Computed values

WGeSi in I4mm, Ni substituting for Si, 1 in 9 by GGA-PBEsol -> lattice parameter a 3.243 Å, lattice constant c 8.067 Å, avg. dopant–NN distance (10 neighbors) 2.633 Å, lattice volume change on a per-atom basis -0.240 %
PdNiB in Pmn21 by GGA-PBE -> volume per atom 11.4 Å3/atom
TiBr₃ in R3̄, freestanding sheet, 1-layer by optB88-vdW (remark: doubtful: it includes the strain energy of another functional's geometry) -> ΔE_f -1.54 eV atom⁻¹
HfTiO4 in C2/m by B3LYP -> calculated band gap E_g 4.58 eV [measured: HfTiO4 (orthorhombic, Pbcn): optical gap 3.42 eV (film, as deposited, indirect allowed transition, XPS Hf:Ti 0.48:0.52, optical absorption)]
Ge2AsP in Cm, sheet, 1 layer by PBE0@PBE -> conduction band minimum below the vacuum level 3.20 eV
Cu₂SrO₂ in I4₁/amd by GGA-PBEsol -> calculated band gap E_g 1.81 eV [measured: band gap 3.3 eV]
ordered CdSe₀.₅Te₀.₅ in P3m1, (112̄0) facet, thickness t = 6.8 Å by GGA-PBEsol -> conduction band minimum below the vacuum level 4.02 eV
A-type Ce₂O₃, (0001) facet, thickness t = 11.9 Å by revPBE -> E_vac − E_F 2.42 eV [measured: Ce2O3 (phase not stated): work function 3.21 eV (1700 K, effective work function, thermionic emission)]
ordered Cs₀.₅Rb₀.₅Cl in P4/mmm, (110) facet, thickness t = 13.5 Å by r²SCAN -> ionization potential (IP) 6.04 eV
GaRu₃ in P6₃/mmc, (0001) facet, thickness t = 4.4 Å by RPBE (remark: doubtful: it includes the strain energy of another functional's geometry) -> γ_surf 1.40 J m-2
hexagonal close-packed Rh, (112̄0) facet, thickness t = 8.2 Å by rev-vdW-DF2 -> E_vac − E_F 4.48 eV [measured: Rh (Fm-3m): work function 4.72 eV (thermionic)]
VNb₂C₃ in Immm by r²SCAN (remark: doubtful: it includes the strain energy of another functional's geometry) -> ΔE_f -0.60 eV atom⁻¹
HfThSi2O8 in I-4m2, (100) surface, 10.3 Å film by MACE-MPA-0 (machine-learned potential) -> γ_surf 0.71 J m-2
cubic InN, (110) facet, thickness t = 7.1 Å by r²SCAN -> calculated band gap E_g 0.78 eV [measured: bulk InN (zincblende, F-43m): band gap 0.61 eV (direct)]
NiPtGe in Pmmn, (100) facet, thickness t = 7.0 Å by GGA-PBEsol -> electronic DOS in a window of about ±0.2 eV centered on the Fermi energy 0.698 states/eV per atom
PdAu in P2/m, (001) surface, 4.6 Å film by EAM (force field) -> γ_surf 1.17 J m-2
Ni₄MoTi in F4̄3m, neutral Mo-on-Ti antisite defect (Mo_Ti), calculated in a cell of 24 atoms by SCAN -> electronic DOS in a window of about ±0.4 eV centered on the Fermi energy 1.015 states/eV per atom, spin polarization near the Fermi level 5.96 %, total spin moment m_s of the cell 8.684 μB, highest spin magnetic moment among all atomic sites 0.744 μB
BaCu2As2 in I4/mmm, Co substituting for Cu, 1 in 10 by LDA -> electronic DOS in a window of about ±0.4 eV centered on the Fermi energy 0.461 states/eV per atom
TaTiSi₄ in F222 by PET-OMAD-S (machine-learned potential) -> volume per atom 14.1 Å3/atom
ordered Sn₀.₅Si₀.₂₅Ge₀.₂₅S₂ in C2 by PET-OMat-S (machine-learned potential) -> transverse elastic wave velocity in the polycrystal 2.071 km s⁻¹, Debye temperature Θ_D from the average sound velocity 226.0 K
Co₂CaP₂ in I4/mmm by LDA -> electronic DOS in a window of about ±0.4 eV centered on the Fermi energy 0.693 states/eV per atom, spin polarization near the Fermi level 1.42 %, highest spin magnetic moment among all atomic sites 0.509 μB [measured: ordered moment 0.32 μB (collapsed tetragonal, powder, for Co, neutron diffraction)]
HfGeO₄ in Cmmm, (010) facet, thickness t = 6.7 Å by GGA-PBEsol (remark: doubtful: it includes the strain energy of another functional's geometry) -> γ_surf 1.04 J m-2
HfSiSe in P4/nmm, (100) surface, 9.0 Å film by LDA (remark: doubtful: it includes the strain energy of another functional's geometry) -> γ_surf 1.90 J m-2
In₆N₅P in Cm by PBE+D3(BJ) -> calculated electronic gap between occupied and empty levels 0.000 eV
rock-salt RbCl in Fm-3m, (001) surface, 6.5 Å film by GGA-PBEsol -> average nearest-neighbor distance ⟨d_NN⟩ 3.222 Å, separation of the film's two opposite outermost atomic planes 3.238 Å, shortest interatomic contact 3.222 Å
Ta4ZnNiSe10, sheet by GGA-PBEsol (remark: doubtful: it includes the strain energy of another functional's geometry) -> alloy formation energy referenced to the corresponding Ta₂NiSe₅ and Ta₂ZnSe₅ sheets 14.16 meV/atom
TaSTe in I4̄m2, (001) facet, thickness t = 10.4 Å by vdW-DF2 -> electronic DOS in a window of about ±0.2 eV centered on the Fermi energy 0.325 states/eV per atom
Li2AuGe in F-43m, Ag substituting for Au, 1 in 8 by r²SCAN -> lattice parameter a 6.178 Å, avg. dopant–NN distance (8 neighbors) 2.683 Å, lattice volume change on a per-atom basis 0.345 %
ordered MoTe₁.₅S₀.₅ in Cm, freestanding sheet, layer count 2 by r²SCAN -> calculated band gap E_g 0.72 eV
CoSn2 in I4/mcm, (101) surface, 10.2 Å film by GGA-PBEsol -> average nearest-neighbor distance ⟨d_NN⟩ 2.600 Å, separation of the film's two opposite outermost atomic planes 8.877 Å, shortest interatomic contact 2.521 Å
NiPd₂PtSi₄ in Pm by GGA-PBEsol -> calculated band gap E_g 0.00 eV
L12 InLa₃, (111) facet, thickness t = 5.9 Å by SevenNet-0 (machine-learned potential) -> γ_surf 0.41 J m-2